{"formula": "Ti4CoNi3", "sg": "Cm", "case": "Cm site ordering, fraction of unlike pairs = 25%", "xc": "r²SCAN", "N(E) within ~0.4 eV of EF [states/eV per atom]": 0.715, "energy difference ΔE with respect to the Cm arrangement having 50% dissimilar-atom pairs [meV/atom]": -6.294}
{"formula": "RuSi2", "sg": "P4/mmm", "xc": "LDA", "V/N [Å³/atom]": 14.1}
{"formula": "MnGeF6", "sg": "P-1", "xc": "HSE", "S-wave velocity of the polycrystalline material [km s⁻¹]": 2.531, "Debye characteristic temperature from elastic data [K]": 341.7}
{"formula": "Sc2IrNi2Pt", "sg": "C2/c", "xc": "r²SCAN", "ΔHf [eV/atom]": -0.79}
{"formula": "YIr2In", "sg": "P63/mmc", "case": "uniaxial ε_[1-100] = +4.5%, ε⊥ = 0", "xc": "PET-MAD-S 1.6 (machine-learned potential)", "energy relative to the unstrained structure [meV/atom]": 23.13, "uniaxial stress (tension positive) [GPa]": 8.025}
{"formula": "HfCSi2O8", "sg": "P3", "xc": "rSCAN", "harmonic average of the effective mass of holes over crystal directions [mₑ]": 2.522}
{"formula": "LiVTe2", "sg": "P63/mmc", "case": "lattice fixed to that of LiNbTe2", "xc": "r²SCAN", "Voigt–Reuss–Hill shear modulus [GPa]": 28.85, "E_VRH [GPa]": 69.95, "second-order elastic constant C11 [GPa]": 92.22, "second-order elastic constant C12 [GPa]": 24.11, "second-order elastic constant C13 [GPa]": 18.19}
{"formula": "Ga2BPAs2", "sg": "Imm2", "case": "biaxially strained by +1% in the (001) plane", "xc": "GW (G0W0 from r2SCAN)", "computed band-gap energy [eV]": 1.00}
{"formula": "HfNi6Ge6", "sg": "P6/mmm", "case": "biaxially strained by -1.5% in the (0001) plane", "xc": "GAM", "V/N [Å³/atom]": 12.8}
{"formula": "Ca2CdO3", "sg": "P-3m1", "case": "lattice fixed to that of Ca2MgO3", "xc": "GGA-PBEsol", "Debye characteristic temperature from elastic data [K]": 553.7}
{"formula": "Ba4AgAuO6", "sg": "Cmcm", "case": "at 20 GPa", "xc": "r²SCAN", "V/N [Å³/atom]": 15.4, "observed": "Ba4AgAuO6 (Cmcm) at ambient pressure: volume = 18.22 Å³/atom (diffraction)"}
{"formula": "CdGePSb", "sg": "I212121", "xc": "r²SCAN", "V/N [Å³/atom]": 26.8}
{"formula": "ordered Mo0.5W0.5Co2Ni", "sg": "Cmmm", "case": "biaxially strained by +1.2% in the (010) plane", "xc": "BLYP", "N(E) within ~0.2 eV of EF [states/eV per atom]": 1.169}
{"formula": "Ba2CuOsO6", "sg": "I4/m", "case": "-1.5% biaxial strain in the (001) plane", "xc": "GGA-PBEsol", "magnetic moment [μB/atom]": 0.10}
{"formula": "Ta3Pt2", "sg": "I4/mmm", "xc": "SCAN", "N(E) within ~0.2 eV of EF [states/eV per atom]": 0.688}
{"formula": "MnNi3Te2Se2", "sg": "Cmm2", "xc": "r²SCAN", "ΔHf [eV/atom]": -0.23}